Calculated properties

Task: estimate the r2SCAN result for ordered Ga₀.₂₅Al₀.₇₅N (Pm) (+1% biaxial strain in the (010) plane) (remark: without LO-TO splitting).
Answer: ω_max(Γ) 738 cm⁻¹

Task: estimate the LDA result for ordered Ta₀.₅Nb₀.₅C (P6̄m2) (-2.4% biaxial strain in the (0001) plane) (remark: without LO-TO splitting).
Answer: ω_max(Γ) 729 cm⁻¹

Task: estimate the RPBE result for Li₈Te₃O (Pm3̄m) (remark: without LO-TO splitting).
Answer: ω_max(Γ) 465 cm⁻¹

Q: What does PBE give for wurtzite CdS (remark: without LO-TO splitting)?
A: The ω_max(Γ) is 280 cm⁻¹.
Experiment gives CdS (F-43m) a highest zone-centre phonon of 246 cm⁻¹ (film, 4.1 nm, 100 K, in situ resonant Raman).

Q: What does GFN1-xTB (tight binding) give for WZ AlAs (on the lattice of GaAs) (remark: without LO-TO splitting)?
A: The ω_max(Γ) is 293 cm⁻¹.
Measurements on unstrained AlAs (zinc blende, F-43m) find a highest zone-centre phonon of 363 cm⁻¹ (Raman).

Task: estimate the CHGNet 0.3.0 (machine-learned potential) result for ordered Sn₀.₅Si₀.₅O₂ (Cmmm) (+3% biaxial strain in the (001) plane, other dimensions held) (remark: without LO-TO splitting).
Answer: ω_max(Γ) 787 cm⁻¹

Task: estimate the MACE-MPA-0 (machine-learned potential) result for AgCaLaTeO₆ (F4̄3m) (remark: without LO-TO splitting).
Answer: ω_max(Γ) 688 cm⁻¹

Q: What does MEAM (force field) give for rock salt TiN (+2.25% biaxial strain in the (001) plane, other dimensions held) (remark: without LO-TO splitting)?
A: The ω_max(Γ) is 488 cm⁻¹.

Task: estimate the PBE result for YGaAl₂N₄ (P3m1) (on the lattice of InGaAl2N4) (remark: without LO-TO splitting).
Answer: ω_max(Γ) 819 cm⁻¹

Q: What does GFN1-xTB (tight binding) give for B₂NP (R3m) (+2% biaxial strain in the (0001) plane) (remark: without LO-TO splitting)?
A: The ω_max(Γ) is 943 cm⁻¹.

Q: What does PBE give for BaSnHf₂O₆ (P4/mmm) (remark: without LO-TO splitting)?
A: The ω_max(Γ) is 741 cm⁻¹.

Q: What does PBE give for Li₂MnCoP₂ (P4̄m2) (-1% biaxial strain in the (001) plane) (remark: without LO-TO splitting)?
A: The ω_max(Γ) is 418 cm⁻¹.

Task: estimate the LDA result for LiCl (P6₃mc) (+3% shear strain between [0001] and [11-20]) (remark: without LO-TO splitting).
Answer: ω_max(Γ) 378 cm⁻¹
Experiment gives LiCl (Fm-3m) a highest zone-centre phonon of 201 cm⁻¹ (film, far-infrared transmission).

Task: estimate the PBE result for CdHgSTe (R3m) (remark: without LO-TO splitting).
Answer: ω_max(Γ) 240 cm⁻¹

Task: estimate the PET-OMAD-S (machine-learned potential) result for NbSi₃C₄ (P3m1) (remark: without LO-TO splitting).
Answer: ω_max(Γ) 866 cm⁻¹

Task: estimate the MACE-MPA-0 (machine-learned potential) result for LiAlTi₂O₆ (Pmm2) (remark: doubtful: it relaxed to a cell whose proportions differ from the given one's by over 8%; without LO-TO splitting).
Answer: ω_max(Γ) 925 cm⁻¹